| crystal | space group | case | measured | theory | remark | result |
|---|---|---|---|---|---|---|
| c-boron nitride | - | +3.6% uniaxial strain along [001] | unstrained BN (zincblende, F-43m): band gap = 6.22 eV | GW (G0W0@PBE) | - | calculated band gap 5.64 eV |
| calcite-type ScBO3 | R-3c | at 4.5 GPa | ScBO3 (R-3c) at ambient pressure: volume = 9.93 Å³/atom (diffraction) | DFT-r2SCAN | - | cell volume per atom 9.8 Å³ per atom |
| B2 RuSc | - | -1% biaxial strain in the (001) plane | - | DFT-r2SCAN | - | DOS within ~0.2 eV of E_F 0.777 states/eV per atom; mean Fermi speed 5.952 10⁵ m/s; isotropically averaged Drude plasma energy 7.615 eV; ab-plane unscreened plasma frequency 7.640 eV; c-axis unscreened plasma energy 7.566 eV; direction-averaged ρλ 6.566 10⁻¹⁶ Ω m² |
| strontium calcium sulfide SrCaS₂ | P4/mmm | - | - | PET-MAD-S 1.6 (machine-learned potential) | - | average κ_L at 300 K 9.844 W/(m K); lattice thermal conductivity perpendicular to the c axis at 300 K 10.08 W/(m K); lattice thermal conductivity parallel to c (300 K) 9.377 W/(m K); isotopically pure lattice thermal conductivity κ_pure at 300 K, averaged over x, y and z 10.00 W/(m K) |
| zirconium molybdenum silicide ZrMoSi₂ | R-3m | on the lattice of ZrTaSi2 | - | DFT-PBEsol | - | mean nearest-neighbor separation 2.567 Å; mean bond length between the Mo site and its 6 nearest neighbours 2.523 Å |
| L12 PdCu3 | Pm-3m | - | - | DFT-r2SCAN | doubtful | mean Fermi speed 7.308 10⁵ m/s |
| CsCl-type PdMg | - | +1% biaxial strain in the (001) plane | - | DFT (LDA) | - | DOS within ~0.2 eV of E_F 0.372 states/eV per atom |
| AlB₂N₂P | P3m1 | -1% biaxial strain in the (0001) plane | - | DFT-PBEsol | - | G_H 106.2 GPa; Young's modulus E in the Hill approximation 273.1 GPa; elastic stiffness constant C11 356.9 GPa; elastic stiffness constant C12 134.8 GPa; elastic stiffness constant C13 102.3 GPa; elastic stiffness constant C33 537.1 GPa |
| tantalum niobium molybdenum phosphide TaNbMoP₃ | P-6 | - | - | DFT-PBEsol | - | bulk elastic modulus 216 GPa |
| gallium aluminum nitride GaAl₂N₃ | I4/mmm | -1.5% biaxial strain in the (100) plane | GaAl2N3 (alloy, P63mc): band gap = 4.87 eV (film, optical transmittance and reflectance) | DFT-r2SCAN | - | calculated lowest direct band-gap energy E_dir 4.208 eV |
| WC-type NbN | P-6m2 | - | NbN (Fm-3m): plasma energy = 8.89 eV (film, Drude-Lorentz fit to a published dielectric function), plasma energy = 7.17 eV (film, 295 K, Drude-Lorentz fit to published optical spectra) | DFT-PBEsol | - | DOS within ~0.4 eV of E_F 0.133 states/eV per atom; isotropically averaged Drude plasma energy 1.652 eV; ab-plane unscreened plasma frequency 1.764 eV; c-axis unscreened plasma energy 1.401 eV; direction-averaged ρλ 57.10 10⁻¹⁶ Ω m²; in-plane ρλ product 51.02 10⁻¹⁶ Ω m² |
| half-Heusler ScNiSb | F-43m | +2.25% biaxial strain in the (001) plane | - | PET-OMAD-S+D3(BJ) (machine-learned potential) | - | energy relative to the unstrained structure 12.73 meV/atom; average in-plane normal stress (+ tensile, − compressive) 4.968 GPa |
| Be | P63/mmc | - | - | DFT-r2SCAN | - | ρλ product along [001] 25.26 10⁻¹⁶ Ω m² |
| hexagonal lanthanum oxysulfide | - | at 16 GPa | - | rSCAN | doubtful | CBM effective mass 0.92 m_0 |
| hexagonal tantalum diboride | - | -3.6% uniaxial strain along [11-20] | - | DFT-r2SCAN | - | DOS within ~0.2 eV of E_F 0.321 states/eV per atom; mean Fermi speed 8.973 10⁵ m/s; isotropically averaged Drude plasma energy 9.375 eV; direction-averaged ρλ 5.682 10⁻¹⁶ Ω m²; energy relative to the unstrained structure 20.91 meV/atom; uniaxial stress σ (positive in tension) -21.14 GPa |
| LiBO2 | I-42d | - | a = 4.196, c = 6.511 Å (γ, X-ray diffraction); LiBO2 (P21/c): density = 2.18 g/cm³ | DFT-PBEsol | - | unit-cell edge length a 4.188 Å; c-axis length 6.537 Å; ρ_calc 2.882 g/cm³; mean nearest-neighbor separation 1.602 Å; shortest O–X distance (X in the first shell) 1.486 Å; maximum first-shell O–neighbour separation r_max 1.486 Å |